CsMoHP2O9 (P21/c): calculated and measured properties

Volume: calculated: DFT (r2SCAN) 15.58 Å³/atom; DFT-PBEsol 15.73 Å³/atom; hybrid DFT (HSE06) 16.28 Å³/atom; PET-OMat-S (machine-learned potential) 16.59 Å³/atom | measured: 15.16 Å³/atom (diffraction)